| Crystal | Space group | System | Method | Result | measured |
|---|---|---|---|---|---|
| 3R-CuYO₂ | - | temperature: 300 | DFT (r2SCAN) | lattice thermal conductivity in its best direction at 300 K by the Boltzmann equation in r2SCAN 23.26 W/(m K); mean lattice thermal conductivity with one isotope of each element at 300 K by the Boltzmann equation in r2SCAN 20.28 W/(m K); share of the heat-carrying phonons' scattering that is by four-phonon collisions at 300 K by the Boltzmann equation in r2SCAN 17 %; free path beyond which half of the heat is carried at 300 K by the Boltzmann equation in r2SCAN 132.5 nm | - |
| monoclinic PdLaKO₃ | C2/m | temperature: 300 | DFT (r2SCAN) | lattice thermal conductivity in its best direction at 300 K by the Boltzmann equation in r2SCAN 5.07 W/(m K); lattice thermal conductivity in r2SCAN at 300 K in the worst direction 1.40 W/(m K); ratio of the lattice thermal conductivity in r2SCAN at 300 K in the best direction to that in the worst 3.6; mean lattice thermal conductivity with one isotope of each element at 300 K by the Boltzmann equation in r2SCAN 3.68 W/(m K); mean width of the phonons, as a share of their frequency, in r2SCAN at 300 K 4.3 %; share of the lattice thermal conductivity that is tunnelling between modes at 300 K by the Boltzmann equation in r2SCAN 8 % | - |
| orthorhombic MgBiLiO₄ | Imma | temperature: 300 | DFT (r2SCAN) | lattice thermal conductivity in its best direction at 300 K by the Boltzmann equation in r2SCAN 11.45 W/(m K); lattice thermal conductivity in r2SCAN at 300 K in the worst direction 7.35 W/(m K); ratio of the lattice thermal conductivity in r2SCAN at 300 K in the best direction to that in the worst 1.6; mean lattice thermal conductivity with one isotope of each element at 300 K by the Boltzmann equation in r2SCAN 9.26 W/(m K); mean width of the phonons, as a share of their frequency, in r2SCAN at 300 K 1.7 %; share of the lattice thermal conductivity that is tunnelling between modes at 300 K by the Boltzmann equation in r2SCAN 4 % | - |
| hexagonal Y₂O₂S | - | temperature: 300 | DFT (r2SCAN) | lattice thermal conductivity in its best direction at 300 K by the Boltzmann equation in r2SCAN 17.52 W/(m K); lattice thermal conductivity in its worst direction at 300 K by the Boltzmann equation in r2SCAN 12.55 W/(m K); ratio of the best direction's lattice thermal conductivity to the worst's at 300 K by the Boltzmann equation in r2SCAN 1.40; mean lattice thermal conductivity with one isotope of each element at 300 K by the Boltzmann equation in r2SCAN 15.92 W/(m K); mean width of the phonons, as a share of their frequency, at 300 K by the Boltzmann equation in r2SCAN 1.1 %; share of the lattice thermal conductivity that is tunnelling between modes at 300 K by the Boltzmann equation in r2SCAN 1 % | - |
| alumotantite (TaAlO₄) | - | temperature: 300 | DFT (r2SCAN) | lattice thermal conductivity in its best direction at 300 K by the Boltzmann equation in r2SCAN 13.91 W/(m K); mean lattice thermal conductivity with one isotope of each element at 300 K by the Boltzmann equation in r2SCAN 11.12 W/(m K); share of the heat-carrying phonons' scattering that is by four-phonon collisions at 300 K by the Boltzmann equation in r2SCAN 4 %; free path beyond which half of the heat is carried at 300 K by the Boltzmann equation in r2SCAN 44.1 nm; lattice thermal conductivity along a at 300 K by the Boltzmann equation in r2SCAN 13.91 W/(m K); lattice thermal conductivity along b at 300 K by the Boltzmann equation in r2SCAN 6.80 W/(m K) | TaAlO4 (C2/m): thermal conductivity 3.9 W/(m K) (polycrystal, 94.5% dense, 298 K, laser flash with DSC heat capacity) |
| trigonal ScCdLiF₆ | P3̄1c | temperature: 300 | DFT (r2SCAN) | lattice thermal conductivity in its best direction at 300 K by the Boltzmann equation in r2SCAN 3.04 W/(m K); lattice thermal conductivity in its worst direction at 300 K by the Boltzmann equation in r2SCAN 2.07 W/(m K); ratio of the best direction's lattice thermal conductivity to the worst's at 300 K by the Boltzmann equation in r2SCAN 1.47; mean lattice thermal conductivity with one isotope of each element at 300 K by the Boltzmann equation in r2SCAN 2.40 W/(m K); mean width of the phonons, as a share of their frequency, in r2SCAN at 300 K 5.6 %; share of the lattice thermal conductivity that is tunnelling between modes in r2SCAN at 300 K 24 % | - |
| trigonal BiSrRbO₃ | P3̄ | - | DFT (r2SCAN) | lattice thermal conductivity in its best direction at 300 K by the Boltzmann equation in r2SCAN 1.06 W/(m K); free path beyond which half of the heat is carried at 300 K by the Boltzmann equation in r2SCAN 7.0 nm; mean lattice thermal conductivity with one isotope of each element at 300 K by the Boltzmann equation in r2SCAN 0.96 W/(m K); share of the heat-carrying phonons' scattering that is by four-phonon collisions at 300 K by the Boltzmann equation in r2SCAN 19 % | - |
| rhombohedral IrRhS₃ | R3̄ | temperature: 300 | DFT (r2SCAN) | lattice thermal conductivity in its best direction at 300 K by the Boltzmann equation in r2SCAN 22.67 W/(m K); lattice thermal conductivity in its worst direction at 300 K by the Boltzmann equation in r2SCAN 22.52 W/(m K); ratio of the best direction's lattice thermal conductivity to the worst's at 300 K by the Boltzmann equation in r2SCAN 1.01; mean lattice thermal conductivity with one isotope of each element at 300 K by the Boltzmann equation in r2SCAN 22.84 W/(m K); mean width of the phonons, as a share of their frequency, at 300 K by the Boltzmann equation in r2SCAN 0.4 %; share of the lattice thermal conductivity that is tunnelling between modes at 300 K by the Boltzmann equation in r2SCAN 0.0 % | - |
| cubic antiperovskite BiSr₃N | - | temperature: 300 | r²SCAN+rVV10 | lattice thermal conductivity in its best direction at 300 K by the Boltzmann equation in r2SCAN 3.08 W/(m K); mean lattice thermal conductivity with one isotope of each element at 300 K by the Boltzmann equation in r2SCAN 3.09 W/(m K); share of the heat-carrying phonons' scattering that is by four-phonon collisions at 300 K by the Boltzmann equation in r2SCAN 15 %; free path beyond which half of the heat is carried at 300 K by the Boltzmann equation in r2SCAN 7.3 nm | - |
| tetragonal TiZnN₂ | I4̄2d | temperature: 300 | DFT (r2SCAN) | lattice thermal conductivity in its best direction at 300 K by the Boltzmann equation in r2SCAN 30.09 W/(m K); lattice thermal conductivity in its worst direction at 300 K by the Boltzmann equation in r2SCAN 26.65 W/(m K); ratio of the best direction's lattice thermal conductivity to the worst's at 300 K by the Boltzmann equation in r2SCAN 1.13; mean lattice thermal conductivity with one isotope of each element at 300 K by the Boltzmann equation in r2SCAN 28.89 W/(m K); mean width of the phonons, as a share of their frequency, at 300 K by the Boltzmann equation in r2SCAN 1.1 %; free path beyond which half of the heat is carried at 300 K by the Boltzmann equation in r2SCAN 162.9 nm | - |
| tetragonal PdCdF₄ | I4/mcm | temperature: 300 | DFT (r2SCAN) | lattice thermal conductivity in its best direction at 300 K by the Boltzmann equation in r2SCAN 5.55 W/(m K); lattice thermal conductivity in its worst direction at 300 K by the Boltzmann equation in r2SCAN 4.12 W/(m K); ratio of the best direction's lattice thermal conductivity to the worst's at 300 K by the Boltzmann equation in r2SCAN 1.35; mean lattice thermal conductivity with one isotope of each element at 300 K by the Boltzmann equation in r2SCAN 4.62 W/(m K); mean width of the phonons, as a share of their frequency, in r2SCAN at 300 K 3.5 %; share of the lattice thermal conductivity that is tunnelling between modes at 300 K by the Boltzmann equation in r2SCAN 9 % | - |
| Zn3MoN4 | Pmn21 | temperature: 300 | DFT (r2SCAN) | lattice thermal conductivity in its best direction at 300 K by the Boltzmann equation in r2SCAN 35.50 W/(m K); mean lattice thermal conductivity with one isotope of each element at 300 K by the Boltzmann equation in r2SCAN 34.69 W/(m K); share of the heat-carrying phonons' scattering that is by four-phonon collisions at 300 K by the Boltzmann equation in r2SCAN 7 %; free path beyond which half of the heat is carried at 300 K by the Boltzmann equation in r2SCAN 215.0 nm | - |
| ZnBeB2O5 | P21/c | temperature: 300 | DFT (r2SCAN) | lattice thermal conductivity in its best direction at 300 K by the Boltzmann equation in r2SCAN 8.21 W/(m K); mean lattice thermal conductivity with one isotope of each element at 300 K by the Boltzmann equation in r2SCAN 6.41 W/(m K); share of the heat-carrying phonons' scattering that is by four-phonon collisions at 300 K by the Boltzmann equation in r2SCAN 13 %; free path beyond which half of the heat is carried at 300 K by the Boltzmann equation in r2SCAN 20.3 nm | - |
| wolframite-type WMgO₄ | - | - | DFT (r2SCAN) | lattice thermal conductivity in its best direction at 300 K by the Boltzmann equation in r2SCAN 10.28 W/(m K); free path beyond which half of the heat is carried at 300 K by the Boltzmann equation in r2SCAN 30.2 nm; mean lattice thermal conductivity with one isotope of each element at 300 K by the Boltzmann equation in r2SCAN 7.55 W/(m K); share of the heat-carrying phonons' scattering that is by four-phonon collisions at 300 K by the Boltzmann equation in r2SCAN 4 % | - |
| monoclinic U₂Cs₂O₇ | C2/m | temperature: 300 | DFT (r2SCAN) | lattice thermal conductivity in its best direction at 300 K by the Boltzmann equation in r2SCAN 1.90 W/(m K); lattice thermal conductivity in its worst direction at 300 K by the Boltzmann equation in r2SCAN 0.75 W/(m K); ratio of the best direction's lattice thermal conductivity to the worst's at 300 K by the Boltzmann equation in r2SCAN 2.52; mean lattice thermal conductivity with one isotope of each element at 300 K by the Boltzmann equation in r2SCAN 1.46 W/(m K); mean width of the phonons, as a share of their frequency, in r2SCAN at 300 K 4.5 %; share of the lattice thermal conductivity that is tunnelling between modes in r2SCAN at 300 K 19 % | - |
| hexagonal TaLiO₂ | P6₃/mmc | temperature: 300 | DFT (r2SCAN) | lattice thermal conductivity in its best direction at 300 K by the Boltzmann equation in r2SCAN 17.19 W/(m K); lattice thermal conductivity in its worst direction at 300 K by the Boltzmann equation in r2SCAN 4.56 W/(m K); ratio of the best direction's lattice thermal conductivity to the worst's at 300 K by the Boltzmann equation in r2SCAN 3.77; mean lattice thermal conductivity with one isotope of each element at 300 K by the Boltzmann equation in r2SCAN 13.09 W/(m K); mean width of the phonons, as a share of their frequency, at 300 K by the Boltzmann equation in r2SCAN 3.0 %; share of the lattice thermal conductivity that is tunnelling between modes at 300 K by the Boltzmann equation in r2SCAN 2 % | - |